Computed values

According to LC-ωPBE, Ge2C3 in C2/m, no. 12 has a calculated E_g of 6.65 eV.

At the r2SCAN meta-GGA level, scheelite-type barium tungstate in I4_1/a, no. 88 shows a lowest ω_opt(Γ) (< 0 if imaginary) of 62.20 cm^-1, a mean high-frequency relative permittivity of 3.267, a static refractive index n(0) averaged over directions of 1.808 and a refractive index difference n_e − n_o of -0.001. When it is measured, the refractive index is 1.84.

According to LAK, NiAs-type ScTe in P63/mmc (remark: doubtful) has a Fermi-surface average of v_F of 3.092 10⁵ m/s.

At the r2SCAN meta-GGA level, CaMnRhP2 in I-4m2, no. 119 shows a density of states within about 0.4 eV of the Fermi energy of 0.439 states/eV per atom.

At the r2SCAN meta-GGA level, Cu2Ga2Se2TeS in C2, no. 5 shows an effective mass of electrons of 0.10 m_e.

At the DFT (PBEsol) level, K2Li2TeSe in Pmc21 shows a harmonic mean of the directional hole effective masses of 0.645 m_e, a Hill shear modulus of 15.06 GPa, a Hill Young's modulus E_H of 37.11 GPa, a max. Γ phonon freq. (computed cell) of 316.7 cm^-1, a mixing energy relative to KLiTe and KLiSe in the Pnma structure of 13.26 meV per atom and a Poisson's ratio (Voigt–Reuss–Hill average) of 0.232.

At the HSE06 hybrid DFT level, LaNiAl3 in I4mm, no. 107 (remark: doubtful: it includes the strain energy of another functional's geometry) shows a formation energy from the elements of -0.62 eV atom⁻¹.

At the DFT (PBEsol) level, stannous oxide (SnO) in P2_13, no. 198 (remark: without LO-TO splitting) shows an ω_max(Γ) of 413 cm^-1.